LAK run on Al2 C1 O1 (I-42d, tetragonal) finished: average electron effective mass = 0.39 m0
DFT (LDA) run on Ga1 In3 Rh3 (R-3m, rhombohedral) finished: N(E) within ~0.4 eV of EF = 0.516 states/eV per atom
DFT (r2SCAN) run on Al12 Ru1(001) surface (Im-3, cubic), 7.5 Å thin film finished: surface formation energy = 1.16 J/m²
DFT (r2SCAN) run on Ca2SnBiO6 (R3), neutral Ca interstitial, 30-atom cell finished: maximum host-atom displacement Δr_max = 0.731 angstrom
AM05 run on Au1 In2 Ni1(11-20) surface (P-3m1, trigonal), 6.2 Å thin film (remark: doubtful) finished: N(E) within ~0.2 eV of EF = 0.508 states/eV per atom
DFT (r2SCAN) run on As8 Ga5 In3 (Pm, monoclinic), neutral In monovacancy (VIn) (site 1 of 3), supercell size: 32 atoms finished: mean radial displacement of the defect's first coordination shell (positive outward) = -0.226 angstrom, maximum host-atom displacement Δr_max = 0.302 angstrom
hybrid DFT (HSE06) run on Au3 Cu1 In5 Sn3 (Cm, monoclinic) finished: calculated energy band gap = 0.00 eV
HISS run on Au6 In1 (P4/mmm, tetragonal) finished: N(E) within ~0.4 eV of EF = 0.258 states/eV per atom
DFT (PBEsol) run on Ce1 Ru1 Sn1 (C2/m, monoclinic) finished: average volume per atom = 22.1 A^3/atom
r2SCAN+D4 run on Ag1 F6 Fr2 K1 (Fm-3m, cubic), neutral F monovacancy (VF), 30-atom supercell, referenced to the pure elements finished: formation energy = 1.43 eV
hybrid DFT (HSE06) run on As6 Ga4 In3 P1 (R3m, rhombohedral), neutral Ga-on-In antisite (GaIn) (site 1 of 3), supercell size: 42 atoms finished: calculated width of the largest electronic gap close to EF = 0.612 eV, calculated electronic gap between occupied and empty levels = 0.612 eV
rVV10 run on Br1 Co1 Te1 (R3m, rhombohedral) finished: Hill-averaged shear modulus GH = 17.06 GPa, E_Hill = 44.13 GPa, elastic constant C11 = 99.72 GPa, elastic constant C12 = 34.69 GPa, elastic constant C13 = 14.33 GPa, elastic constant C33 = 37.96 GPa
DFT (PBEsol) run on Mo2 Ta3 W3 (Immm, orthorhombic) finished: N(E) within ~0.2 eV of EF = 0.461 states/eV per atom, Hill-averaged shear modulus GH = 115.8 GPa, E_Hill = 303.9 GPa, ν (Hill average) = 0.312, longitudinal wave velocity of the polycrystalline aggregate = 5.071 km s⁻¹, polycrystalline transverse sound velocity = 2.652 km s⁻¹
r2SCAN+SOC run on La3 Sc1 Se8 Y3 (R-3m, rhombohedral), neutral La monovacancy (VLa), supercell size: 30 atoms finished: N(E) within ~0.4 eV of EF = 0.428 states/eV per atom
GW (G0W0@r2SCAN) run on Ca1 Ga2 O6 Sn1 (R-3, rhombohedral) finished: calculated energy band gap = 5.42 eV
OFR2 run on SrAs3 (C2/m) finished: N(E) within ~0.4 eV of EF = 0.112 states/eV per atom
r2SCAN+D4 run on Cd3Zn2SSe4 (R3m) finished: calculated energy band gap = 1.18 eV
hybrid DFT (HSE06) run on C2 Ge3 Si7 (P3m1, trigonal), neutral interstitial O (O_i), 36-atom supercell, referenced to the pure elements (remark: doubtful: it includes the strain energy of another functional's geometry) finished: formation energy = -3.28 eV
SevenNet-l3i5 (machine-learned potential) run on C1 Zr2(11-20) surface (R-3m, rhombohedral), 5.0 Å thin film finished: surface formation energy = 1.82 J/m²
DFT (r2SCAN) run on Hf1 S2 Se2 Ti1, substitutional Zr impurity at the Hf site (ZrHf) in a sheet, 1-in-6 replacement finished: unit cell dimension a = 3.613 angstrom, b-axis length = 6.255 angstrom, thickness d from the bottommost to the topmost atom = 3.001 angstrom, ⟨d⟩ from the doped site to its 6 NNs = 2.613 angstrom, relative change in area per atom = 0.193 %
DFT (PBEsol) run on As3 In4 N1 (Amm2, orthorhombic), substitutional P impurity at the As site (PAs) (site 1 of 2), 1-in-12 replacement finished: N(E) within ~0.4 eV of EF = 0.186 states/eV per atom
DFT (r2SCAN) run on Ga2 Te5 (Cmc2_1, orthorhombic) (remark: doubtful: it includes the strain energy of another functional's geometry) finished: formation energy per atom = -0.29 eV per atom
DFT (PBEsol) run on LaNiCuGa (R3m), Pt substituting for Ni, 1 in 8 finished: N(E) within ~0.4 eV of EF = 0.697 states/eV per atom
DFT (r2SCAN) run on Cu1 S1 Sc2, (110)-oriented film, about 10 Å thick, orientation given in the ordered crystal's axes, with aluminum in place of the outermost scandium finished: WF = 3.83 eV
DFT (r2SCAN) run on Pd4 Te1 (P-42_1c, tetragonal) finished: formation energy per atom = -0.20 eV per atom
DFT (r2SCAN) run on As1 Ge1 Sb1 Sr2 (P-1, triclinic) finished: formation energy per atom = -0.90 eV per atom
rSCAN run on Mg2 O8 Si3(110) surface (C2/m, monoclinic), 14.2 Å thin film (remark: doubtful: it includes the strain energy of another functional's geometry) finished: surface formation energy = 1.45 J/m²
PBEsol+D3 run on Bi2 S4 Sb4 Te5 (Cm, monoclinic), two-dimensional (2D) nanosheet, 1L finished: harmonic average of the effective mass of holes over crystal directions = 0.287 m0
PET-MAD-S 1.6 (machine-learned potential) run on PtZn3 (C2/m), neutral Pt-on-Zn antisite (site 3 of 3), 32-atom cell, Pt-rich finished: formation energy = -1.29 eV
hybrid DFT (HSE06) run on As1 Ga3 N1 P1 (P3m1, trigonal), neutral As self-interstitial (As_i), supercell size: 36 atoms finished: calculated width of the largest electronic gap close to EF = 0.325 eV, calculated electronic gap between occupied and empty levels = 0.000 eV
PET-OMAD-S (machine-learned potential) run on As5 B4 In4 P2 Sb1 (I-42m, tetragonal) finished: formation energy per atom = 0.15 eV per atom
N12-SX run on La2 Ni1 O6 Ti1 (R-3, rhombohedral) (remark: not the ground state) finished: calculated width of the largest electronic gap close to EF = 3.825 eV, calculated electronic gap between occupied and empty levels = 3.825 eV, maximum local spin moment = 1.678 μ_B; vs measured: La2 Ni1 O6 Ti1 (P21/c): ordered moment 2.05 μB (for Ni, 1.5 K, neutron powder diffraction)